Computed values

Experiment gives BN (hexagonal (h-BN), P63/mmc) a smallest direct gap of 6.45 eV (film, doped, 300 K, photocurrent excitation spectroscopy). GW (G0W0 from PBEsol) gives BN in Fmm2 (+1% biaxial strain in the (010) plane) a theoretical direct band gap of 6.144 eV.
GW (G0W0 from PBE) gives ZnSiN2 in R3m (+1.5% biaxial strain in the (0001) plane) a theoretical direct band gap of 1.750 eV.
GGA-PBE predicts that KZnAs in P63/mmc has a theoretical direct band gap of 0.456 eV.
HSE06@PBE gives PbZn2S2Se in I-4m2 a theoretical direct band gap of 2.073 eV.
GW (G0W0 from PBE) gives brucite (MgH2O2) (+1% uniaxial strain along [11-20], other dimensions held) a theoretical direct band gap of 7.382 eV.
Measurements on AgBr (phase not stated) at ambient pressure find a smallest direct gap of 4.44 eV (4.2 K, exciton peak plus binding energy, optical absorption). GGA-PBEsol predicts that rock-salt AgBr in Fm-3m (at 4 GPa) has a theoretical direct band gap of 2.832 eV.
r²SCAN predicts that Y2ScGaN4 in R-3m has a theoretical direct band gap of 1.814 eV.
GW (G0W0 from PBE) gives antifluorite K2Se in Fm-3m a theoretical direct band gap of 3.952 eV.
In experiments on unstrained ZnS (sphalerite, F-43m), the band gap is 3.6 eV (at Γ). PBE+D3 gives zinc-blende ZnS in F-43m (+1.5% uniaxial strain along [111], other dimensions held) a theoretical direct band gap of 2.254 eV.
Measurements on SrS (Fm-3m) find a smallest direct gap of 4.83 eV (NaCl structure, 2 K, at X). GGA-PBE predicts that rock-salt SrS has a theoretical direct band gap of 2.893 eV.
B3PW91 gives lonsdaleite Ge (started as lonsdaleite) a theoretical direct band gap of 0.748 eV.
HSE06@PBE gives PbZnS2 in P63mc a theoretical direct band gap of 1.626 eV.